Simulation summary

Formula  Space group  Method  Volume [Å³/atom]  experimental value
Ac2Rh3Zn  R-3m  r2SCAN  20.2  -
PtTl  P63/mmc  r2SCAN  20.8  -
Hf2HgB2Te  P-3m1  r2SCAN+rVV10  16.8  -
K5Pd2As2  Cmcm  r2SCAN  29.8  -
CsLa(CN2)2  R-3m  r2SCAN  20.0  -
InTe  C2/m  r2SCAN+rVV10  35.2  InTe (Fm-3m): volume 29.22 Å³/atom (diffraction)
AlSbO3  R-3  r2SCAN  14.9  -
PdPtBi2  P-3m1  r2SCAN  22.8  -
BaNiAsH  P4/nmm  r2SCAN  19.8  -
Si3P2  C2/m  r2SCAN  21.9  -
Tm2Ag4Zn3  C2/m  r2SCAN  18.0  -
Na2LiAlF6  R3  r2SCAN+rVV10  11.0  Na2LiAlF6 (P21/c): volume 10.63 Å³/atom (293 K, diffraction)